DFT-r2SCAN predicts that Sn₂CuAg (P-3m1, no. 164) has a Debye temperature from elastic wave velocities of 230.7 K.
DFT-PBEsol predicts that Nb₂WTa (Fm-3m, no. 225) has a Debye temperature from elastic wave velocities of 273.9 K.
DFT-r2SCAN predicts that Sn₂NiCo (P4/mmm, no. 123) has a Debye temperature from elastic wave velocities of 173.7 K.
DFT-PBEsol gives KN₃ (R-3m, no. 166) a Debye temperature from elastic wave velocities of 207.1 K.
DFT-PBEsol gives K3AgCl4 (Pm-3m) a Debye temperature from elastic wave velocities of 217.3 K.
DFT-PBEsol predicts that CdZnSe2 (P-4m2) (-3% uniaxial strain along [001]) has a Debye temperature from elastic wave velocities of 217.8 K.
Experiment gives Tc (A3, P63/mmc) a Debye temperature of 411 K. DFT-PBEsol predicts that face-centered cubic Tc has a Debye temperature from elastic wave velocities of 498.8 K.
PET-OMAD-S (machine-learned potential) predicts that Na₄Br₃F (Pm-3m, no. 221) has a Debye temperature from elastic wave velocities of 247.7 K.
DFT-r2SCAN predicts that SnAgPdSb (P3m1, no. 156) has a Debye temperature from elastic wave velocities of 196.3 K.
DFT-PBEsol gives Cs₂ICl (P4/mmm, no. 123) a Debye temperature from elastic wave velocities of 135.9 K.
DFT-PBEsol predicts that rhombohedral Al₄C₃ (R-3m, no. 166) (under an applied pressure of 20 GPa) has a Debye temperature from elastic wave velocities of 952.4 K.
DFT-PBEsol gives PtCuAl2 (P4/mmm) a Debye temperature from elastic wave velocities of 319.7 K.
DFT-PBEsol gives MoGeC₂ (R3m, no. 160) a Debye temperature from elastic wave velocities of 514.9 K.
DFT-PBEsol gives NbHfC₂ (P-3m1, no. 164) a Debye temperature from elastic wave velocities of 563.0 K.
When CdS (hexagonal, P63mc) at ambient pressure is measured, the Debye temperature is 215 K. DFT-PBEsol predicts that wurtzite CdS (P6₃mc, no. 186) (under an applied pressure of 6 GPa) has a Debye temperature from elastic wave velocities of 174.9 K.
In the lab, Lu (P63/mmc) shows a Debye temperature of 184 K (from ultrasonic elastic constants). DFT-r2SCAN predicts that hexagonal close-packed Lu has a Debye temperature from elastic wave velocities of 185.9 K.